DFT results

With DFT (r2SCAN), we obtain for zinc-blende CdTe (space group F-43m) an atomic volume of 35 Å³ per atom. As measured, it has a volume of 34.01 Å³/atom (diffraction).

With DFT (r2SCAN), we obtain for Zr4PdPt (space group P4/mmm, tetragonal) an atomic volume of 20 Å³ per atom.